DFT (PBEsol) gives Mg substituting for Au (next to 4 Bi and 8 Pd) in Pd6Au3In2Bi (Fmmm) (1 in 6) a lattice constant a of 6.001 Å, a lattice constant b of 5.999 Å, a lattice constant c of 22.39 Å, a mean distance from the doped site to its 12 nearest neighbours of 2.905 Å and a change in volume per atom of -0.067 %.
EAM (force field) predicts that monoclinic Ti2 W3 (C2/m, #12) has a lowest optical phonon at the zone centre (negative if imaginary) of 97.08 cm⁻¹.
DFT (r2SCAN) gives an orthorhombic B1 Fe1(001) slab (Cmcm, #63) (10.3 Å film) a density of states within about 0.2 eV of the Fermi level of 0.546 states/eV per atom, a spin polarisation near the Fermi level of -52.14 % and a largest spin moment on one atom of 2.178 μB.
DFT (r2SCAN) gives copper on the zinc site in orthorhombic Cd1 O2 Zn1 (Pmn2₁, #31) (1 in 8) a net spin moment of the cell of 1.001 μB and a largest spin moment on one atom of 0.657 μB.
RPBE predicts that germanium at a substitutional site (site 1 of 2) in graphite (C) (P6₃/mmc, #194) (1 in 36) (remark: doubtful: it includes the strain energy of another functional's geometry) has a substitution energy of 5.55 eV.
DFT (PBEsol) gives aluminum on the gallium site in hexagonal Ga2 Y1 (P6/mmm, #191) (1 in 16) a density of states within about 0.4 eV of the Fermi level of 0.476 states/eV per atom.
LDA (VWN) predicts that a hexagonal close-packed Zn(101̄0) slab (13.6 Å film) (remark: doubtful) has a density of states within about 0.4 eV of the Fermi level of 0.238 states/eV per atom.
DFT (PBEsol) gives cubic Bi1 Co1 Zr1 (F4̄3m, #216) a mean electron mass of 1.61 electron masses.
PBE+D3(BJ) predicts that rhombohedral Ga1 In1 Se2 (R3m, #160) has a lattice constant a of 3.894 Å, a lattice constant c of 24.34 Å, a density of 5.338 g/cm³, a mean distance to the nearest neighbour of 2.570 Å and a mean spacing of the layers of 8.114 Å.
r2SCAN+rVV10 predicts that an isolated sheet of monoclinic Ge2 Sb4 Se1 Te7 (Cm, #8) (1 layer) has a calculated smallest direct gap of 0.615 eV.
PBE+D3(BJ) predicts that an isolated sheet of orthorhombic Te5 Zr1 (Cmcm, #63) (3 layers) (remark: doubtful) has a cleavage energy of 0.37 J/m².
r2SCAN+rVV10 gives chalcopyrite BeSnAs2 (I-42d) a calculated smallest direct gap of 1.186 eV.
r2SCAN+D3(BJ) gives an isolated sheet of hexagonal In1 S1 (P6₃/mmc, #194) (1 layer) a mean distance to the nearest neighbour of 2.522 Å, a height between the outermost atoms of 5.147 Å and a lattice constant a of 3.862 Å.
DFT (PBEsol) predicts that monoclinic Ge4 Li4 Nb1 O20 Ta3 (Pm, #6) (remark: doubtful: it includes the strain energy of another functional's geometry) has an energy of mixing from LiGeNbO5 and LiGeTaO5 in the Pnma structure of 0.424 meV/atom.
In experiments on GeSe (Pnma), the electron affinity is 4.27 eV (ionisation energy less the band gap). rev-vdW-DF2 predicts that an isolated sheet of alpha-GeSe (Pnma, #62) (1 layer) has an electron affinity of 3.54 eV.
HSE06+D3(BJ) gives the (11-20) surface of InGa2AlSb4 (P3m1) (11.0 Å film) an ionization potential of 5.11 eV.
PET-MAD-S 1.6+D3(BJ) (machine-learned potential) predicts that an isolated sheet of hexagonal Ga1 In1 S2 (P6₃mc, #186) (2 layers) has a cleavage energy of 0.32 J/m².
MACE-MPA-0 (machine-learned potential) gives magnesium on the bismuth site (next to 2 S and 4 Te) in triclinic Bi4 S1 Sb2 Te8 (P1̄, #2) (1 in 8) (remark: doubtful: it includes the strain energy of another functional's geometry) a substitution energy of -1.07 eV.
DFT (PBEsol) gives the (110) surface of Sc4AlN5 (I4/mmm) (8.8 Å film) a surface energy of 1.21 J/m².
PET-MAD-S 1.6 (machine-learned potential) predicts that orthorhombic Mg3 S1 Se2 (Cmc2₁, #36) has an energy of formation of -1.54 eV per atom.
rVV10 predicts that a CuAl2-type Zr₂Ni(101) slab (10.0 Å film) has a density of states within about 0.2 eV of the Fermi level of 1.173 states/eV per atom.
DFT (PBEsol) predicts that magnesium on the iron site in orthorhombic Fe1 Nb1 O4 (F222, #22) (1 in 6) has a lattice constant a of 5.414 Å, a lattice constant b of 5.414 Å, a lattice constant c of 9.931 Å, a mean distance from the doped site to its 6 nearest neighbours of 2.077 Å and a change in volume per atom of 0.092 %.
MACE-MPA-0 (machine-learned potential) gives a neutral zinc vacancy in alpha-ZnAl₂S₄ (28-atom cell, from the pure elements) a defect formation energy of 3.24 eV.
As measured, O2 Ti1 (P42/mnm) has a volume of 10.38 Å³/atom (diffraction). rigid-ion Morse (force field) predicts that trigonal O2 Ti1 (P3₂21, #154) has a volume of 19.2 Å³ per atom.